Calculated properties

| formula | space group | case | method | remark | result | lab value |
|---|---|---|---|---|---|---|
| monoclinic hafnium titanium vanadium oxide (HfTi2VO8) | #6 | - | DFT (LDA) | - | largest spin moment on one atom 0.937 μB | - |
| Sr2TiMnO6 | P4/mmm | at 4 GPa | PBE+U | not the ground state | largest spin moment on one atom 2.957 μB | - |
| orthorhombic manganese selenide (MnSe) | #36 | -1% strain applied along the [010] axis | DFT-PBEsol | - | largest spin moment on one atom 3.913 μB; energy relative to the unstrained cell 0.259 meV/atom; uniaxial stress, positive in tension -0.264 GPa | - |
| cubic tantalum iron antimonide (TaFeSb) | #216 | at the lattice parameters of VFeSb | DFT-r2SCAN | - | largest spin moment on one atom 0.000 μB | - |
| Mn2Cu3ZnF12 | Cmmm | - | PBE+U | - | largest spin moment on one atom 4.680 μB | - |
| tetragonal barium ruthenium niobium oxide (Ba2RuNbO6) | #123 | +3% strain applied along the [110] axis | HSE03 | - | largest spin moment on one atom 0.839 μB | - |
| monoclinic copper chromium fluoride (Cu2CrF5) | #15 | - | PBE+U | - | largest spin moment on one atom 3.010 μB | - |
| Li2Fe2B2O7 | P-31c | - | DFT-r2SCAN | - | largest spin moment on one atom 3.980 μB | - |
| monoclinic rubidium vanadium oxide (RbV3O8) | #11 | - | DFT-r2SCAN | - | largest spin moment on one atom 0.000 μB | - |
| YCrO3 | R-3c | - | DFT-PBE | - | largest spin moment on one atom 2.250 μB | YCrO3 (Pnma): ordered moment = 2.45 μB (for Cr, at 12 K, by neutron diffraction, on a powder) |
| trigonal lithium calcium chromium fluoride (LiCaCrF6) | #163 | +2.25% shear, axes [1-100] and [0001] | PBEsol+U | - | largest spin moment on one atom 2.769 μB | - |
| monoclinic cesium lithium iron oxide (Cs2Li4Fe2O5) | #14 | - | DFT-r2SCAN | - | largest spin moment on one atom 3.460 μB | - |